| compound | space group | system | theory | remark | result | measured |
|---|---|---|---|---|---|---|
| rhombohedral perovskite AlBiO3 | - | (11-20)-oriented surface | r²SCAN | perhaps lowered by a distortion | surface formation energy 1.0 J/m^2 | - |
| monoclinic VClF2 | No. 12 | - | r2SCAN+U+rVV10 | - | volume 17 Å³ per atom | - |
| orthorhombic copper indium sulfide | No. 26 | temperature: 300 | HSE | - | c-axis lattice thermal conductivity at room temperature from the Boltzmann transport equation with HSE06 9.23 W m⁻¹ K⁻¹ | CuInS2 (chalcopyrite, I-42d): thermal conductivity 0.037 W/(cm K) |
| tetragonal Re4Ta5Ti | No. 123 | spin-orbit: if heavy | the bands' velocities (r2SCAN, with PBEsol's spin-orbit correction) | - | plasma frequency (r2SCAN, with any SOC correction) 4.64 eV | - |
| Cu3TaTe4 | P-43m | (311) surface | r2SCAN+rVV10 | may be polar | surface formation energy 0.7 J/m^2 | - |
| monoclinic strontium orthosilicate | No. 15 | - | HSE | - | theoretical minimum direct band gap 5.81 eV | - |
| orthorhombic Ga2NiCu5S8 | No. 44 | - | r²SCAN | - | volume 18 Å³ per atom | - |
| cubic ordered Mg0.25Zn0.75O | No. 215 | - | r²SCAN | - | theoretical energy gap 1.8 eV | Mg0.25Zn0.75O (alloy, wurtzite, P63mc): band gap 3.8 eV (film, 300 K, optical absorption) |